DFT results

r2SCAN+rVV10 predicts that AlTi₃C₂ (#194) has a longitudinal wave velocity vl of 9.16 km s⁻¹, a transverse sound velocity vt of 5.73 km s⁻¹ and a Debye temperature TD of 807 K. In the lab, it shows a longitudinal speed of sound of 8880 m/s (312 MAX phase), a transverse speed of sound of 5.44 km/s (polycrystal, ultrasonic pulse-echo) and a Debye temperature of 765 K (312 MAX phase, calorimetric).

BEEF-vdW gives B33 NiZr a longitudinal wave velocity vl of 5.01 km s⁻¹, a transverse sound velocity vt of 2.20 km s⁻¹ and a Debye temperature TD of 282 K. When it is measured, the Debye temperature is 270 K (CrB type).

r2SCAN predicts that CdSiP₂ chalcopyrite has a longitudinal wave velocity vl of 5.94 km s⁻¹, a transverse sound velocity vt of 3.28 km s⁻¹ and a Debye temperature TD of 389 K. When it is measured, the Debye temperature is 282 K (chalcopyrite).

BEEF-vdW gives L12 ZrRh3 (Pm-3m) a longitudinal wave velocity vl of 5.69 km s⁻¹, a transverse sound velocity vt of 3.18 km s⁻¹ and a Debye temperature TD of 418 K. When ZrRh3 (Pm-3m) is measured, the Debye temperature is 436 K (calorimetric).

revTPSS gives MgO a longitudinal wave velocity vl of 9.60 km s⁻¹, a transverse sound velocity vt of 5.99 km s⁻¹ and a Debye temperature TD of 927 K. As measured, it has a longitudinal speed of sound of 9.692 km/s, a transverse speed of sound of 6.046 km/s (rock salt, 298 K, Hill average from single-crystal constants, ultrasonic pulse) and a Debye temperature of 945 K (300 K, from elastic constants).

revPBE+D3 predicts that MgCu2-type V₂Zr has a longitudinal wave velocity vl of 5.14 km s⁻¹, a transverse sound velocity vt of 1.68 km s⁻¹ and a Debye temperature TD of 227 K. When V2Zr (Fd-3m) is measured, the Debye temperature is 229.5 K (polycrystal, 295 K, from elastic constants, resonant ultrasound spectroscopy).

r2SCAN+D4 gives EuAuSb (P63/mmc) a longitudinal wave velocity vl of 3.18 km s⁻¹, a transverse sound velocity vt of 1.77 km s⁻¹ and a Debye temperature TD of 195 K.

r2SCAN+D3 gives In₃Ru (#136) a longitudinal wave velocity vl of 4.55 km s⁻¹, a transverse sound velocity vt of 2.58 km s⁻¹ and a Debye temperature TD of 302 K. Experimentally, it has a Debye temperature of 258 K (single crystal, calorimetric, specific heat).

AM05 gives tetragonal Zn₃P₂ a longitudinal wave velocity vl of 5.10 km s⁻¹, a transverse sound velocity vt of 2.74 km s⁻¹ and a Debye temperature TD of 346 K. As measured, Zn3P2 (P42/nmc) has a longitudinal speed of sound of 5181 m/s (polycrystal, ultrasonic), a transverse speed of sound of 2501 m/s (polycrystal, ultrasonic) and a Debye temperature of 320 K (tetragonal).

r2SCAN gives TiRh3 (Pm-3m) a longitudinal wave velocity vl of 6.41 km s⁻¹, a transverse sound velocity vt of 3.61 km s⁻¹ and a Debye temperature TD of 493 K. In experiments on it, the Debye temperature is 526 K (calorimetric).

vdW-DF3-opt2 predicts that A15 IrV₃ has a longitudinal wave velocity vl of 6.24 km s⁻¹, a transverse sound velocity vt of 3.42 km s⁻¹ and a Debye temperature TD of 476 K. In the lab, it shows a Debye temperature of 460 K (calorimetric, specific heat).

OFR2 predicts that CrP₄ (#15) has a longitudinal wave velocity vl of 8.33 km s⁻¹, a transverse sound velocity vt of 5.19 km s⁻¹ and a Debye temperature TD of 684 K.

BLYP gives In₂EuAs₂ (#194) a longitudinal wave velocity vl of 3.44 km s⁻¹, a transverse sound velocity vt of 2.04 km s⁻¹ and a Debye temperature TD of 215 K.

r2SCAN+D4 gives C40 VSi₂ (#181) a longitudinal wave velocity vl of 9.32 km s⁻¹, a transverse sound velocity vt of 5.90 km s⁻¹ and a Debye temperature TD of 835 K. As measured, VSi2 (P6422) has a longitudinal speed of sound of 8.76 km/s (by ultrasonic measurement), a transverse speed of sound of 5.535 km/s (ultrasonic) and a Debye temperature of 660 K (calorimetric, low-temperature specific heat).

r2SCAN gives zinc-blende CdS (F-43m) a longitudinal wave velocity vl of 4.20 km s⁻¹, a transverse sound velocity vt of 1.90 km s⁻¹ and a Debye temperature TD of 214 K. Experimentally, CdS (P63mc) has a longitudinal speed of sound of 4.5 km/s (single crystal, 300 K, piezoelectrically active mode) and a transverse speed of sound of 1.8 km/s (300 K). Experimentally, CdS (wurtzite, P63mc) has a Debye temperature of 219 K (0 K).

r2SCAN predicts that AlCr₂C MAX phase has a longitudinal wave velocity vl of 8.10 km s⁻¹, a transverse sound velocity vt of 5.04 km s⁻¹ and a Debye temperature TD of 738 K. In experiments on it, the longitudinal speed of sound is 7.215 km/s (polycrystal, ultrasonic speeds of sound), the transverse speed of sound is 4770 m/s, or 4.77 km/s (211 MAX phase) and the Debye temperature is 644 K (211 MAX phase, from elastic constants).

SCAN gives RhTi (#123) a longitudinal wave velocity vl of 5.90 km s⁻¹, a transverse sound velocity vt of 2.69 km s⁻¹ and a Debye temperature TD of 368 K. Measurements on RhTi (phase not stated) find a Debye temperature of 383 K (calorimetric).

rev-vdW-DF2 predicts that half-Heusler TiCoSb (F-43m) has a longitudinal wave velocity vl of 5.75 km s⁻¹, a transverse sound velocity vt of 3.19 km s⁻¹ and a Debye temperature TD of 412 K. When TiCoSb (F-43m) is measured, the longitudinal speed of sound is 5.691 km/s (half-Heusler, ceramic), the transverse speed of sound is 3.237 km/s and the Debye temperature is 416 K (polycrystal, from elastic constants, from speeds of sound).

rVV10 predicts that Na₃Si₁₇ (#227) has a longitudinal wave velocity vl of 7.67 km s⁻¹, a transverse sound velocity vt of 4.49 km s⁻¹ and a Debye temperature TD of 542 K. Experiment gives it a Debye temperature of 575 K (type-II clathrate, calorimetric, heat capacity).

BEEF-vdW predicts that Th3P4-type La₃Se₄ has a longitudinal wave velocity vl of 3.82 km s⁻¹, a transverse sound velocity vt of 1.99 km s⁻¹ and a Debye temperature TD of 219 K. Experiment gives it a Debye temperature of 195 K (calorimetric).

optB88-vdW predicts that B₄C (#8) has a longitudinal wave velocity vl of 14.1 km s⁻¹, a transverse sound velocity vt of 8.93 km s⁻¹ and a Debye temperature TD of 1505 K. When B4C (R-3m) is measured, the transverse speed of sound is 8.9 km/s (polycrystal, ultrasonic) and the Debye temperature is 1480 K (polycrystal, from elastic constants, ultrasonic pulse-echo overlap). When B4C (rhombohedral, R-3m) is measured, the longitudinal speed of sound is 13800 m/s, or 13.8 km/s (300 K, nominally B4C).

LAK predicts that Al₂₀Ti₂La (#227) has a longitudinal wave velocity vl of 7.60 km s⁻¹, a transverse sound velocity vt of 4.62 km s⁻¹ and a Debye temperature TD of 588 K.

AM05 predicts that cubic NbC has a longitudinal wave velocity vl of 8.81 km s⁻¹, a transverse sound velocity vt of 5.25 km s⁻¹ and a Debye temperature TD of 774 K. When it is measured, the Debye temperature is 742 K (from elastic constants, per gram-atom of alloy).

PBE+D3 gives bcc Ba a longitudinal wave velocity vl of 2.13 km s⁻¹, a transverse sound velocity vt of 1.27 km s⁻¹ and a Debye temperature TD of 102 K. Experimentally, it has a longitudinal speed of sound of 2080 m/s (295 K), a transverse speed of sound of 1160 m/s (295 K) and a Debye temperature of 110 K (low temperature).

r2SCAN+rVV10 gives Pb₂Pd (#140) a longitudinal wave velocity vl of 2.96 km s⁻¹, a transverse sound velocity vt of 1.32 km s⁻¹ and a Debye temperature TD of 155 K. Measurements on Pb2Pd (I4/mcm) find a Debye temperature of 147 K (single crystal, calorimetric, normal-state low-temperature specific heat).

r2SCAN gives berthierite (FeSb2S4) (Pnma) a longitudinal wave velocity vl of 3.68 km s⁻¹, a transverse sound velocity vt of 2.18 km s⁻¹ and a Debye temperature TD of 250 K. In experiments on FeSb2S4 (Pnma), the Debye temperature is 247 K (orthorhombic berthierite, ceramic, calorimetric, heat capacity below 6 K).

optB86b-vdW predicts that γ′-AlNi₃ (#221) has a longitudinal wave velocity vl of 6.43 km s⁻¹, a transverse sound velocity vt of 3.46 km s⁻¹ and a Debye temperature TD of 506 K. When it is measured, the Debye temperature is 438 K (from elastic constants, Leibfried method).

revPBE gives spinel Rh₂CuS₄ a longitudinal wave velocity vl of 5.16 km s⁻¹, a transverse sound velocity vt of 2.47 km s⁻¹ and a Debye temperature TD of 318 K.

rev-vdW-DF2 predicts that LiYF4 (I41/a) has a longitudinal wave velocity vl of 5.66 km s⁻¹, a transverse sound velocity vt of 2.88 km s⁻¹ and a Debye temperature TD of 415 K.

vdW-DF-cx gives Ni₃MgC (#221) a longitudinal wave velocity vl of 6.39 km s⁻¹, a transverse sound velocity vt of 3.00 km s⁻¹ and a Debye temperature TD of 441 K. Experimentally, it has a Debye temperature of 287 K (cubic antiperovskite, ceramic, calorimetric, specific heat at 8 T).

MS2 gives Mo (Im-3m) a longitudinal wave velocity vl of 6.65 km s⁻¹, a transverse sound velocity vt of 3.58 km s⁻¹ and a Debye temperature TD of 475 K. Experiment gives it a longitudinal speed of sound of 6250 m/s (298 K), a transverse speed of sound of 3350 m/s, or 3.35 km/s (bcc) and a Debye temperature of 450 K (compiled low-temperature limit).

MS2 predicts that TiN has a longitudinal wave velocity vl of 10.2 km s⁻¹, a transverse sound velocity vt of 6.09 km s⁻¹ and a Debye temperature TD of 946 K. As measured, it has a longitudinal speed of sound of 9.4 km/s (Brillouin scattering), a transverse speed of sound of 5.72 km/s (Brillouin scattering) and a Debye temperature of 636 K (B1, calorimetric, computed per mole of metal atoms only, low-temperature specific heat).